{"formula": "Ti3Sn", "sg": "Pm-3n", "xc": "DFT (LDA)", "DOS near EF (about ±0.4 eV) [states/eV per atom]": 1.553}
{"formula": "Sc4ZrTiO2", "sg": "#187", "case": "1 + 1 superlattice", "xc": "SevenNet-l3i5 (machine-learned potential)", "remark": "doubtful: it relaxed to a cell whose proportions differ from the given one's by over 8%", "modulus of rigidity (Hill average) [GPa]": 27.77, "Young's modulus (Voigt–Reuss–Hill average) [GPa]": 79.01, "maximum zone-centre phonon frequency ω_max of the modelled cell [1/cm]": 551.6, "Poisson's ratio (Voigt–Reuss–Hill average)": 0.423}
{"formula": "FeCoNi2", "sg": "#123", "xc": "GAM", "E_f [eV/atom]": -0.07}
{"formula": "NbMoB4", "sg": "#191", "case": "1 + 1 superlattice", "xc": "TPSS", "DOS near EF (about ±0.4 eV) [states/eV per atom]": 0.403}
{"formula": "ScZrP2", "sg": "R-3m", "xc": "DFT (LDA)", "remark": "doubtful: it includes the strain energy of another functional's geometry", "E_f [eV/atom]": -1.53}
{"formula": "IrSn2", "sg": "#225", "xc": "PET-OMAD-S (machine-learned potential)", "E_f [eV/atom]": -0.31}
{"formula": "SrLi2O2", "sg": "#141", "xc": "RPA@r2SCAN", "E_f [eV/atom]": -2.24}
{"formula": "LaCmBr6", "sg": "#174", "xc": "DFT-PBEsol", "volume per atom [A^3/atom]": 29.3}
{"formula": "Mn4Al2InGa", "sg": "#123", "case": "2 + 2 superlattice", "xc": "DFT-PBEsol", "net magnetic moment μ [μB per atom]": 1.20}
{"formula": "TiIr", "sg": "P4/mmm", "xc": "SevenNet-l3i5 (machine-learned potential)", "volume per atom [A^3/atom]": 15.1, "experiment": "volume = 14.74 Å³/atom (diffraction)"}
{"formula": "LaNiSnSi", "sg": "#63", "xc": "DFT (LDA)", "computed band-gap energy [eV]": 0.00}
{"formula": "Cr4AlGa", "sg": "#123", "case": "1 + 1 superlattice", "xc": "DFT-PBEsol", "remark": "doubtful: the cells may be in different spin or electronic states, so their differences needn't come from the stated change", "Young's modulus (Voigt–Reuss–Hill average) [GPa]": 282.0}
{"formula": "Ge2SeTe", "sg": "#6", "xc": "rev-vdW-DF2", "volume per atom [A^3/atom]": 26.9}
{"formula": "MoWRhCo", "sg": "#47", "case": "1 + 1 superlattice", "xc": "DFT-r2SCAN", "calculated density [g cm⁻³]": 13.41, "average nearest-neighbor distance [Å]": 2.634, "lattice parameter along the a axis [Å]": 2.690, "length of lattice vector b [Å]": 5.378, "lattice parameter c [Å]": 7.562, "average distance d_avg from W to the 12 nearest atoms [Å]": 2.684}
{"formula": "Fe3Co2Ir2Cu", "sg": "#99", "case": "1 + 1 superlattice", "xc": "DFT (LDA)", "DOS near EF (about ±0.4 eV) [states/eV per atom]": 1.014, "spin polarisation near the Fermi level [%]": -8.66, "maximum spin magnetic moment on a single atom [μB]": 2.725}
{"formula": "4Hb-TaS2", "xc": "r2SCAN+D3(BJ)", "DOS near EF (about ±0.4 eV) [states/eV per atom]": 0.506}